Simulation summary

We ran MACE-MPA-0 (machine-learned potential) on Al3As2Sb (I-4m2) and found that its volume is 25.3 Å³/atom.
We ran r2SCAN meta-GGA on rock salt indium nitride (Fm-3m) (+0.75% uniaxial deformation along [001]) and found that its energy relative to the unstrained cell is 0.405 meV/atom and its uniaxial stress, positive in tension is 1.512 GPa.
When strontium magnesium fluoride (P4/mmm) is calculated with HSE06 hybrid DFT, the computed band gap is 7.94 eV.
When ordered Hg0.5Zn0.5Te (R3m) is calculated with r2SCAN meta-GGA, the bulk modulus is 44 GPa.
We ran GGA-PBEsol on Nb2CN (P3m1) and found that its lattice constant a is 3.257 Å, its lattice constant c is 5.815 Å, its density is 6.583 g/cm³ and its mean distance to the nearest neighbour is 2.019 Å.
When hcp zinc (P = 5 GPa) is calculated with GGA-PBEsol, the volume is 13.6 Å³/atom. Experimentally, Zn (P63/mmc) at ambient pressure has a volume of 15.21 Å³/atom (diffraction).
We ran vdW-DF2 on In2BAlN4 (Cm) (remark: doubtful: it includes the strain energy of another functional's geometry) and found that its energy of formation is -0.37 eV/atom.
We ran PW91 on CuPt-ordered InGaP2 (R3m) and found that its computed smallest direct gap is 0.503 eV. As measured, InGaP2 (R3m) has a band gap of 1.85 eV (CuPt-ordered, 298 K, ordered alloy, smallest gap observed).
When rock salt titanium nitride is calculated with GGA-PBE (remark: without LO-TO splitting), the top optical phonon is 506 cm-1.
When In3GaN3As (Pm) (-2.4% uniaxial deformation along [100]) is calculated with GFN1-xTB (tight binding), the volume is 17.8 Å³/atom.
When CuCo2Ge2 (Pmma) ((100) plane strained biaxially by -0.8%) is calculated with GGA-PBE, the longest distance from Ge to its first shell of neighbours is 2.641 Å and the strain normal to the (100) plane is 0.590 %.
When ordered Hf0.5Ti0.5N (P4/mmm) is calculated with PET-MAD-S 1.6 (machine-learned potential), the shear modulus (Hill average) is 140.1 GPa, the Young's modulus (Hill average) is 350.9 GPa, the elastic constant C11 is 416.9 GPa, the elastic constant C12 is 205.4 GPa, the elastic constant C13 is 84.11 GPa and the elastic constant C33 is 540.2 GPa.